First-principles data

B2 uranium arsenide was studied in MACE-MPA-0 (machine-learned potential), where its volume equals 21.3 Å³/atom. When UAs (Fm-3m) is measured, the volume is 23.96 Å³/atom (diffraction).
ordered Mo<sub>0.25</sub>W<sub>0.75</sub>Te<sub>2</sub> (Imm2, No. 44) was studied in r²SCAN (remark: doubtful: it includes the strain energy of another functional's geometry), where its E<sub>form</sub> equals -0.14 eV per atom.